Simulation summary

Q: What does HSE06 give for Bi substituting for Sn in stannite Cu2CdSnSe4 [I-42m] (1 in 4)?
A: The calculated gap between the highest occupied and lowest unoccupied levels is 0.000 eV.

When undoped Al2SiO5 (Pnma) is measured, the band gap is 9.1 eV (single crystal, XPS valence edge plus core-level electron energy loss onset).
Q: What does HSE06 give for Ga$_{\mathrm{Al}}$ (6-fold site) in sillimanite (Al$_2$SiO$_5$) (1/8 substitution)?
A: The calculated max. energy gap near E$_F$ is 6.791 eV and the calculated gap between the highest occupied and lowest unoccupied levels is 6.791 eV.

Q: What does r2SCAN give for Pt$_{\mathrm{Hf}}$ (q = 0) in Hf$_2$Pt$_9$Ga [P4/mmm, No. 123] (24 atoms/cell)?
A: The density of states within about 0.4 eV of the Fermi energy is 0.698 states/eV per atom.

Task: estimate the r²SCAN+D3(BJ) result for a sheet of Sb4SeTe5 [P2/m] (2 layers).
Answer: nearest-neighbor distance averaged over all atoms 2.994 Å, distance between the outermost atomic planes 17.66 Å and mean interlayer distance 10.29 Å

Q: What does BLYP give for Ta$_{\mathrm{Zr}}$ (site 4 of 4) in Sr$_4$Zr$_4$O$_{11}$ [P1, No. 1] (1/8 substitution) (remark: doubtful)?
A: The total spin moment m$_s$ of the cell is 0.315 Bohr magnetons and the max. atomic spin moment m$_s$ is 0.081 Bohr magnetons.

Q: What does r2SCAN give for Pb$_{\mathrm{S}}$ (q = 0) (site 1 of 3) in Pb$_8$S$_7$Se [Cmmm, No. 65] (32 atoms/cell) (remark: doubtful: the moment doesn't fit the electron count, so bands are partly filled on this k-mesh)?
A: The total spin moment m$_s$ of the cell is 0.666 Bohr magnetons and the max. atomic spin moment m$_s$ is 0.114 Bohr magnetons.

Q: What does r²SCAN+rVV10 give for La$_{\mathrm{i}}$ (q = 0) in CsLaPbF$_6$ [P3, No. 143] (27 atoms/cell)?
A: The calculated max. energy gap near E$_F$ is 2.957 eV.

Task: estimate the PBEsol result for LiFeTi$_2$O$_6$ [R3, No. 146] (remark: not the ground state).
Answer: calculated max. energy gap near E$_F$ 0.761 eV and calculated gap between the highest occupied and lowest unoccupied levels 0.761 eV

Task: estimate the HISS result for a (11-20) film of Y2PtAs2 (about 8 Å thick (on the ordered crystal's own axes), with Pd for the outermost Pt).
Answer: calculated minimum direct band gap 0.580 eV

Task: estimate the PBEsol result for the (100) Cu$_8$Sn surface [I4/mmm, No. 139] (film 7.8 angstroms in thickness).
Answer: specific surface energy 1.6 J m⁻²

Q: What does TM give for Nb$_2$NiSi$_2$ [Immm, No. 71] (remark: doubtful: it includes the strain energy of another functional's geometry)?
A: The ΔE$_f$ is -0.9 eV atom⁻¹.

Task: estimate the PBEsol result for Ti3AlB4 [Pmmm].
Answer: density of states within about 0.4 eV of the Fermi energy 0.452 states/eV per atom

Task: estimate the HSE06 result for V$_{\mathrm{Ga}}$ (q = 0) in Ba$_2$GaBi$_5$ [I4mm, No. 107] (32-atom cell, chemical potentials of the pure elements) (remark: doubtful: it includes the strain energy of another functional's geometry).
Answer: formation energy E$_f$ 0.0 eV

Q: What does N12 give for the (100) HfZrSn surface [P4/nmm, No. 129] (film 8.2 angstroms in thickness)?
A: The specific surface energy is 2.0 J m⁻².

Q: What does LDA give for a (101) film of SrRuGa (about 8 Å thick (on the ordered crystal's own axes)) (remark: doubtful)?
A: The density of states within about 0.2 eV of the Fermi energy is 0.539 states/eV per atom.

Q: What does HSE06 give for Rb2LiCoCl6 [P-3m1]?
A: The calculated band-gap energy is 3.5 eV.

Q: What does HSE06 give for In2Al2PSb3 [Cm]?
A: The ΔE$_f$ is -0.3 eV atom⁻¹.

Task: estimate the HSE06 result for Ga$_8$Sb$_7$P [P3m1, No. 156].
Answer: volumetric mass density 5.405 g/cm³, nearest-neighbor distance averaged over all atoms 2.563 Å, cell length a 8.532 Å, length of lattice vector c 7.022 Å, mean P–neighbor distance (4 nearest neighbors) 2.434 Å and mean Sb–neighbor distance (4 nearest neighbors) 2.649 Å

Task: estimate the HSE06 result for a neutral O vacancy in Y2LuAlO6 [R-3] (30-atom cell).
Answer: calculated max. energy gap near E$_F$ 2.937 eV and calculated gap between the highest occupied and lowest unoccupied levels 1.942 eV

Q: What does PBEsol give for the (100) LaCo$_2$Ga$_5$ surface [Immm, No. 71] (film 7.9 angstroms in thickness)?
A: The specific surface energy is 1.4 J m⁻².

Q: What does HSE06 give for the (0001) surface of MoPt3Ni3 [P63/m] (4.3 Å film)?
A: The workfunction is 5.2 eV.

Task: estimate the PBEsol result for LaScCo$_2$GeSi [Imm2, No. 44] (remark: doubtful: the cell and its end members may not have kept one structure).
Answer: ΔE$_{mix}$ vs. P4mm La$_2$Co$_2$GeSi and P4mm Sc$_2$Co$_2$GeSi 49.67 meV/atom

Q: What does rev-vdW-DF2 give for a 2D sheet of VSn$_2$Se$_6$ [P$\bar{3}$1m, No. 162] (2 layers thick) (remark: doubtful: the cells may differ in a second way, such as a distortion that only some of them made, so their differences needn't come from the stated change)?
A: The density of states within about 0.2 eV of the Fermi energy is 0.294 states/eV per atom.

Task: estimate the MS-B86bl result for K$_2$H$_2$SSe [P$\bar{1}$, No. 2].
Answer: ΔE$_f$ -0.7 eV atom⁻¹